Calculated properties

[PET-OMat-S (machine-learned potential)] KMnS2 in C2/c, No. 15: formation energy per atom = -0.9 eV per atom
[LDA] niobium diselenide in P63/mmc, No. 194, free-standing 2D crystal, 3-layer-thick film: electronic density of states near the Fermi level (within about 0.2 eV) = 0.904 states/eV per atom
[PET-OMAD-S (machine-learned potential)] ScInZr2N4 in R3m, No. 160, indium-site cadmium, 1/4 substitution: ΔE_sub = 0.2 eV
[PBEsol] Hf2Zr3VN6 in C2: V/N = 11 Å³/atom
[B3LYP] rhombohedral Al4C3 in R-3m, (11-20) surface, 8.3 Å film: ionization energy = 5.2 eV
[r2SCAN] In3Ga5Al2Sb10 in Pm, No. 6: enthalpy of mixing ΔH_mix from the Cm end members Ga4AlSb5 and In4AlSb5 = 8.252 meV per atom
[PBEsol] Co2Ni2Al3In in I4mm, No. 107: formation energy per atom = -0.4 eV per atom
[PBEsol] B20 manganese monosilicide, (0 0 1) surface plane, 8.9 Å thin film: work function = 4.3 eV
[PBEsol] AgCuNiSn in Pm, No. 6: formation energy per atom = 0.0 eV per atom
[PBEsol] ordered Sn0.25Si0.75 in P3m1, No. 156: formation energy per atom = 0.1 eV per atom
[PBEsol] Co4AgPd3 in R-3m, No. 166: calculated density = 10.63 g/cm^3, nearest-neighbor distance averaged over all atoms = 2.623 Å, a-axis length = 5.295 Å, unit-cell edge length c = 12.79 Å, mean separation ⟨d⟩ between silver and its 12 closest neighbors = 2.635 Å, mean separation ⟨d⟩ between palladium and its 12 closest neighbors = 2.635 Å
[PBEsol] Hf2Si2SeS in P4mm, No. 99 (remark: doubtful): unit-cell edge length c = 8.215 Å
[PBEsol] CoS2 in Pa-3: V/N = 13 Å³/atom; vs observed: volume = 14.16 Å³/atom (295 K, diffraction)
[LDA] B1 calcium selenide, (0 0 1) surface plane, 14.7 Å thin film (remark: doubtful: it includes the strain energy of another functional's geometry): E_surf = 0.6 J/m2
[HSE06+D3(BJ)] demicheleite-(Br) (bismuth sulfobromide), bromine-site tellurium, doped with 12.5% tellurium (remark: doubtful): calculated width of the largest electronic gap close to E_F = 0.912 eV; vs observed: undoped BiSBr (Pnma): band gap = 1.95 eV (experimental value quoted from Springer Materials)
[rVV10] nickel bromide in R-3m, No. 166, free-standing 2D crystal, 2-layer-thick film: net magnetization = 0.7 Bohr magnetons per atom
[HSEsol] B2TaNbO8 in I-4m2, No. 119: calculated band gap = 4.5 eV
[r2SCAN] InGaAlSb3 in P1, No. 1, neutral gallium antisite on the indium site (site 1 of 2), supercell size: 24 atoms, reference: pure elements (remark: doubtful): E_form = 0.1 eV
[PBE+rVV10L] TiMo in Cmmm, No. 65, (1 0 0) surface plane, 11.1 Å thin film (remark: doubtful: it includes the strain energy of another functional's geometry): E_surf = 2.8 J/m2
[r2SCAN] Sn2PtSSe5, free-standing 2D crystal (remark: doubtful): electron affinity = 4.7 eV
[HSE06@PBE] ordered In0.2Al0.8N in C2/m, No. 12: calculated band gap = 4.3 eV; vs observed: In0.2Al0.8N (alloy, P63mc): band gap = 4.44 eV (film, in the basal plane, 300 K, spectroscopic ellipsometry)
[rVV10] beta-silicon nitride, (0001) surface plane, 4.4 Å thin film (remark: doubtful: it includes the strain energy of another functional's geometry): E_surf = 3.0 J/m2; vs observed: Si3N4 (phase not stated): mean surface energy = 1.8 J/m² (powder, clean, not oxidised)
[PBEsol] Li4Mg3Bi in Im-3m, No. 229: formation energy per atom = -0.2 eV per atom
[WC] yttrium hexaboride in Pm-3m, No. 221, neutral boron vacancy, periodic cell with 28 atoms: electronic density of states near the Fermi level (within about 0.4 eV) = 0.153 states/eV per atom